Calculated properties

Within DFT-r2SCAN, Ga2SnBi2 (I4/mmm) is found to have a volume of 26 Å³/atom.
Within DFT-r2SCAN, Ga1 Hf1 Sn2 (#139) is found to have a volume of 21 Å³/atom.
Within PET-OMat-S (machine-learned potential), K2 S1 Se1 Tl2 (#26) (1/1 superlattice) is found to have a volume of 34 Å³/atom.
galena (PbS) was studied in optB86b-vdW, where its volume equals 26 Å³/atom. Measurements on PbS (Fm-3m) find a volume of 26.15 Å³/atom (diffraction).
Rb1 S2 Sc1 (#160) was studied in PET-OMAD-S (machine-learned potential), where its volume equals 24 Å³/atom. Measurements on Rb1 S2 Sc1 (R-3m) find a volume of 23.98 Å³/atom (293 K, diffraction).
Within SevenNet-l3i5 (machine-learned potential), Ag1 Au1 C2 O6 (#148) (1/1 superlattice) is found to have a volume of 12 Å³/atom.
Within rVV10, laitakarite (Bi4Se2S) is found to have a volume of 31 Å³/atom.
Pb1 Te1 (#194) was studied in DFT-PBEsol, where its volume equals 34 Å³/atom. In experiments on Pb1 Te1 (Fm-3m), the volume is 33.73 Å³/atom (diffraction).
Ti2GaC MAX phase (P63/mmc) was studied in DFT-PBEsol, where its volume equals 13 Å³/atom.
Nb2 Pd3 Pt3 (#59) (2/2 superlattice) was studied in MACE-MPA-0 (machine-learned potential), where its volume equals 16 Å³/atom.
rock-salt HfN (Fm-3m) was studied in DFT-PBEsol, where its volume equals 11 Å³/atom. When HfN (Fm-3m) is measured, the volume is 11.53 Å³/atom (diffraction).
Within TM, S1 Se1 Ti2 (#187) (2/2 superlattice) is found to have a volume of 16 Å³/atom.